Computed values

According to r²SCAN, La₂Ni₂GeSi(112̄0) surface in P6̄m2 (6.1 Å film) has a workfunction of 3.33 eV.
At the HSE06 level, ordered GaP₀.₅Sb₀.₅(010) surface in C2/m (5.5 Å film) shows a workfunction of 4.13 eV.
According to r²SCAN, the (11-20) surface of Nb2C in P-3m1 (4.7 Å film) has a workfunction of 3.33 eV.
According to HSE06, Ag₂SbTe₂Se(110) surface in Cmc2₁ (12.4 Å film) has a workfunction of 5.34 eV.
At the r²SCAN level, a (100) slab of Au₂Cu₈Si (about 13 Å thick (on the ordered crystal's own axes), with Ag for the outermost Au) shows a workfunction of 4.12 eV.
At the PBEsol level, Co₅Pt₆Ni(001) surface in Immm (11.3 Å film) shows a workfunction of 5.28 eV.
According to r²SCAN+D3(BJ), PdIn₂(100) surface in I4/mcm (13.1 Å film) has a workfunction of 3.89 eV.
According to r²SCAN+D3(BJ)-ATM+SOC, the (110) surface of CuAlGe in F-43m (4.1 Å film) (remark: doubtful) has a workfunction of 4.48 eV.
According to r²SCAN, aluminum(110) surface in I4/mmm (10.0 Å film) has a workfunction of 4.39 eV. In experiments on Al (fcc, Fm-3m), the work function is 4.3 eV ((110) face, ultraviolet photoemission).
At the rVV10 level, a two-dimensional (2D) nanosheet of HfTiVSe₆ in Cm (1 layer) shows a workfunction of 5.57 eV.
According to PBEsol+SOC, a (010) film of CaPtGa2 (about 10 Å thick, with Ba for the outermost Ca) has a workfunction of 1.84 eV.
At the r²SCAN+SOC level, SrRuSn₃(100) surface in I4mm (4.8 Å film) shows a workfunction of 3.88 eV.
According to r²SCAN, PdCu₃(100) surface in I4/mmm (9.2 Å film) has a workfunction of 4.71 eV.
According to LDA, Sc₂SbTe(112̄0) surface in P6₃/mmc (10.2 Å film) has a workfunction of 4.12 eV.
According to r²SCAN, CaRhSb₂(112̄0) surface in R3m (6.4 Å film) has a workfunction of 3.81 eV.
According to HISS, a (100) film of HfTiC2 (about 10 Å thick ({110} on the underlying cubic axes)) has a workfunction of 3.55 eV.
At the r²SCAN level, RuRh₃(101̄0) surface in P6₃/mmc (9.3 Å film) shows a workfunction of 5.06 eV.
At the MS0 level, the (100) surface of MoCr4 in I4/m (6.5 Å film) shows a workfunction of 4.40 eV.
According to HISS, CaPtGe(001) surface in P2₁/c (10.5 Å film) has a workfunction of 3.67 eV.
At the PBEsol level, MgZr₂N(112̄0) surface in R3m (6.5 Å film) shows a workfunction of 3.08 eV.
According to PBEsol, the (100) surface of Ir2Zn2B in P4/mbm (5.7 Å film) has a workfunction of 4.58 eV.
According to HSE03, a (101̄0) slab of MgIn₂As₂ (about 10 Å thick (on the ordered crystal's own axes)) has a workfunction of 5.02 eV.
At the PBEsol level, a two-dimensional (2D) nanosheet of TiSSe (remark: doubtful) shows a workfunction of 5.54 eV.
According to HSE06, Hf₄AuGeN₂(112̄0) surface in P6̄m2 (8.0 Å film) has a workfunction of 3.51 eV.
According to TM, a neutral Fe vacancy defect (VFe) in a sheet of FePd₂O₆ (36-atom cell) has a workfunction of 7.31 eV.
At the PBEsol+SOC level, BaCuGe₃(100) surface in I4mm (6.8 Å film) shows a workfunction of 3.72 eV.
At the r²SCAN+SOC level, Y₄AuAl₃(110) surface in P4/mmm (5.0 Å film) shows a workfunction of 3.14 eV.
At the HSE06 level, a (100) slab of Mn₂Ga₅ (about 9 Å thick, with Al for the outermost Ga) (remark: doubtful) shows a workfunction of 4.00 eV.
At the rVV10 level, a two-dimensional (2D) nanosheet of V₂MoS₆ in C2/m (1 layer) shows a workfunction of 5.81 eV.
According to r²SCAN+rVV10, a Ge dopant on a Ga site (GeGa) (site 3 of 3) in a sheet of ordered In₀.₂₅Ga₀.₇₅Se (1 in 12) (remark: doubtful) has a workfunction of 4.37 eV.
According to LDA, the (110) surface of NbNi in P4/mmm (3.8 Å film) has a workfunction of 4.23 eV.
According to PBEsol, the (11-20) surface of Fe3Co3Ni in R3m (4.9 Å film) has a workfunction of 4.37 eV.